DFT results

SnGe₃Si₂N₈ (Pm, monoclinic) by r2SCAN → volume 12.3 Å³/atom
Heusler LiAg₂Sn by SCAN → volume 17.9 Å³/atom [experimental value: volume = 17.90 Å³/atom (293 K, diffraction)]
ilmenite silver bismuthate by PET-OMAD-S (machine-learned potential) → volume 14.5 Å³/atom [experimental value: volume = 14.81 Å³/atom (diffraction)]
TiCoSi (P6̄2m, hexagonal) by PBEsol → volume 12.6 Å³/atom
4H-silicon carbide, -2.4% uniaxial strain along [0001] by GFN1-xTB (tight binding) → volume 11.1 Å³/atom [experimental value: unstrained SiC (24-layer polytype, R3m): volume = 10.37 Å³/atom (diffraction)]
NbCo₂ (P6₄22, hexagonal), at 4.5 GPa by PBE → volume 12.7 Å³/atom [experimental value: NbCo2 (Fd-3m) at ambient pressure: volume = 12.95 Å³/atom (diffraction)]
Co4GeSi3 (R3), at 3 GPa by GFN1-xTB (tight binding) → volume 11.4 Å³/atom
NbW₂ (I4/mmm, tetragonal), +0.8% biaxial strain in the (001) plane by PBE → volume 16.9 Å³/atom
double perovskite Cs₂InSbBr₆ by PBE → volume 40.1 Å³/atom
Ag₂Li₃F₅ (I4/mmm, tetragonal) by LDA → volume 9.9 Å³/atom
CdSnSe2 (R-3m) by PBE → volume 25.8 Å³/atom
wurtzite AlN (P63mc), +1% uniaxial strain along [11-20] by LDA → volume 10.3 Å³/atom [experimental value: unstrained AlN (P63mc): volume = 10.43 Å³/atom (diffraction)]
BaAu₂Se₂ (I4/mmm, tetragonal) by WC → volume 24.1 Å³/atom
cubic LAO (Pm3̄m, cubic), -0.5% biaxial strain in the (001) plane by LAK → volume 11.0 Å³/atom [experimental value: unstrained LaAlO3 (Pm-3m): volume = 11.11 Å³/atom (diffraction)]
ScInN₂ (R3̄m, rhombohedral), at 6 GPa by PET-MAD-S 1.6+D3(BJ) (machine-learned potential) → volume 11.4 Å³/atom
L12 Au₃Ni, at 2 GPa by PBEsol → volume 15.5 Å³/atom
NiAs-type palladium antimonide, +4.5% biaxial strain in the (10-10) plane by MACE-MPA-0 (machine-learned potential) → volume 21.8 Å³/atom [experimental value: unstrained PdSb (P63/mmc): volume = 20.10 Å³/atom (diffraction)]
SnGeSi₂O₈ (Cmm2, orthorhombic) by MACE-MPA-0+D3(BJ) (machine-learned potential) → volume 9.4 Å³/atom
GaB2N2As (P3m1), at 7.5 GPa by LDA → volume 9.8 Å³/atom
alpha-germanium(IV) nitride, -1.5% uniaxial strain along [1-100] by PBEsol → volume 12.4 Å³/atom
indium bismuthide (InBi) (P6₃/mmc, hexagonal) by PBE → volume 32.0 Å³/atom [experimental value: InBi (P4/nmm): volume = 29.88 Å³/atom (diffraction)]
ilmenite-type calcium tin oxide, at 3 GPa by PBE → volume 13.5 Å³/atom [experimental value: CaSnO3 (R-3) at ambient pressure: volume = 13.29 Å³/atom (diffraction)]
KNaCo₄Se₄ (C2/m, monoclinic), +1.5% biaxial strain in the (001) plane by PBE → volume 19.6 Å³/atom
Fe₃Ni₂ (P4/mmm, tetragonal), +1.2% biaxial strain in the (001) plane by EAM (force field) (remark: doubtful: it relaxed to a cell whose proportions differ from the given one's by over 8%) → volume 10.6 Å³/atom
Ga2AlAs3 (Imm2), -1% biaxial strain in the (001) plane by GFN1-xTB (tight binding) → volume 23.0 Å³/atom
GeSi₄C (P3m1, trigonal) by MACE-MPA-0 (machine-learned potential) → volume 17.4 Å³/atom
TaRu2IrO8 (Imm2), at 10 GPa by CHGNet 0.3.0 (machine-learned potential) → volume 10.8 Å³/atom
Co₅SbAs (Fd3̄m, cubic) by PBE → volume 13.3 Å³/atom
TaNbO5 (P2/m), +2.4% biaxial strain in the (001) plane by r2SCAN → volume 18.0 Å³/atom
Li2Si2O5 (Ccc2), +3% biaxial strain in the (001) plane by PBEsol → volume 11.9 Å³/atom [experimental value: unstrained Li2Si2O5 (Ccc2): volume = 11.23 Å³/atom (293 K, diffraction)]
Ag₂InGaTe₄ (C2, monoclinic) by PET-OMat-S (machine-learned potential) → volume 33.4 Å³/atom
RuCo₂NiSi₈ (Pmmm, orthorhombic), +0.75% biaxial strain in the (001) plane by PBEsol → volume 13.2 Å³/atom